DFT results

- MgCd4Se2Te3 in Cm: DD-r2SCANH calculated widest gap in the density of states around E_F 1.866 eV, calculated energy separation between the highest filled and lowest empty states 1.866 eV
- Pb2ZrTiO6 in R3m: r2SCAN+rVV10 calculated widest gap in the density of states around E_F 2.962 eV, calculated energy separation between the highest filled and lowest empty states 2.962 eV
- BaH2O7Br2 in C2/c, sulfur-on-bromine substitution (S_Br), 1 in 4: HSE calculated widest gap in the density of states around E_F 2.969 eV, calculated energy separation between the highest filled and lowest empty states 2.969 eV, total spin magnetic moment of the cell 1 μ_B, largest local spin magnetic moment μ_spin 0.147 μ_B
- RbKNaSb in P-3m1, arsenic-on-antimony substitution (As_Sb), 1 in 8: HSE calculated widest gap in the density of states around E_F 0.836 eV, calculated energy separation between the highest filled and lowest empty states 0.836 eV
- MgTl2SnS4 in I-42m, titanium-on-tin substitution (Ti_Sn), 1 in 4: GGA-PBEsol calculated widest gap in the density of states around E_F 0.845 eV, calculated energy separation between the highest filled and lowest empty states 0.845 eV
- Ba3Se2Po in P-3m1: OFR2 calculated widest gap in the density of states around E_F 1.607 eV, calculated energy separation between the highest filled and lowest empty states 1.607 eV
- RhBr3, 2D form: HISS calculated widest gap in the density of states around E_F 3.642 eV, calculated energy separation between the highest filled and lowest empty states 3.642 eV
- delafossite AgInO2, tungsten-on-silver substitution (W_Ag), 1 in 7: HSE calculated widest gap in the density of states around E_F 0.579 eV, calculated energy separation between the highest filled and lowest empty states 0.231 eV, total spin magnetic moment of the cell 1 μ_B, largest local spin magnetic moment μ_spin 0.756 μ_B; vs measured: undoped AgInO2 (3-layer polytype, R-3m): band gap = 2.05 eV (powder, diffuse reflectance)
- CdHg3Zn2S6 in P3m1, magnesium-on-zinc substitution (Mg_Zn) (site 2 of 2), 1 in 6: r2SCAN+D4 calculated widest gap in the density of states around E_F 0.664 eV, calculated energy separation between the highest filled and lowest empty states 0.664 eV
- TlSe-type KInS2: EV93 calculated widest gap in the density of states around E_F 2.912 eV, calculated energy separation between the highest filled and lowest empty states 2.912 eV
- SrAuP in P2_13, potassium-on-strontium substitution (K_Sr), 1 in 8: BEEF-vdW calculated widest gap in the density of states around E_F 0.435 eV, calculated energy separation between the highest filled and lowest empty states 0.000 eV
- Fr2LiInCl6 in Fm-3m, Zn substituting for In, 1 in 4: B3PW91 calculated widest gap in the density of states around E_F 3.675 eV, total spin magnetic moment of the cell 1 μ_B, largest local spin magnetic moment μ_spin 0.112 μ_B